AlZn2CuZrHf [Cm]; r²SCAN; average formation energy E_f for a vacancy set: 1.88 eV
Ti3NbGaGe7 [C2]; r²SCAN; formation energy: -0.38 eV per atom
Al12Pd7Ta [P3m1], no spin; r²SCAN; calculated density: 6.34 g/cc; cohesive energy Ec: 4.60 eV per atom; N(EF): 0.37 per eV per atom
In4SbAs3 [Pmn21]; r2SCAN+rVV10; modulus of rigidity (G): 26 GPa; Young's modulus E: 68 GPa
NiSc2As [Pmmn], (001) face; the study of adsorption in HSE06 (starting from r2SCAN's structures) (remark: on one of two sides that nearly tie); HSE06 adsorption energy of O: 0.40 eV
Ca9As2S6 [P-31m]; r²SCAN; calculated Eg: 0.78 eV
Na2CaSiO4 [P213]; HSE06; calculated Eg^dir: 5.14 eV
trirutile Fe2TeO6; r²SCAN; average volume per atom: 10.8 A^3/atom [experiment: volume 10.69 Å³/atom (diffraction)]